First-principles data

With r2SCAN+rVV10, we obtain for SnSb2Te4 (R-3m) (+2.4% biaxial strain in the (0001) plane, other dimensions held) (remark: without LO-TO splitting) a highest Γ-point phonon frequency of 159 cm-1. Measurements on unstrained SnSb2Te4 (rhombohedral septuple-layer, R-3m) find a highest zone-centre phonon of 162.4 cm⁻¹ (single crystal, 300 K, Raman).

With HSE06, we obtain for ordered KCl0.2I0.8 (Immm) a density ρ of 2.864 g/cm3, a ⟨dNN⟩ of 3.434 Å, a cell parameter a of 4.907 Å, a lattice parameter b of 7.034 Å, a c of 24.82 Å and a mean interatomic distance between potassium and its 6 nearest neighbouring atoms of 3.502 Å.

Calculations on C2Ge3Si4Zr (Imm2) with PBEsol yield a lowest q = 0 optical phonon frequency ν_opt (minus sign if imaginary) of 80.68 cm-1.

Calculations on CoMnRuSn (Pmmm) with r²SCAN yield an E_f of -0.1 eV atom⁻¹.

Calculations on SSeTe2Zr2 (P3m1) with rVV10 (remark: without LO-TO splitting) yield a highest Γ-point phonon frequency of 273 cm-1.

With PET-OMAD-S (machine-learned potential), we obtain for InNSc2Y (P4/mmm) (-0.75% uniaxial deformation along [110]) a lowest q = 0 optical phonon frequency ν_opt (minus sign if imaginary) of 112.6 cm-1.

With r²SCAN, we obtain for AuCuZn4 (C2/m) a cell parameter a of 4.608 Å, a lattice parameter b of 8.289 Å, a c of 4.577 Å, a density ρ of 10.29 g/cm3, a ⟨dNN⟩ of 2.657 Å and a β angle of the conventional unit cell of 105.4 deg.

Calculations on Si5Sn (P3m1) ((0001)-plane biaxial strain: +1.5%) with PBEsol yield a V/N of 23 Å^3/atom.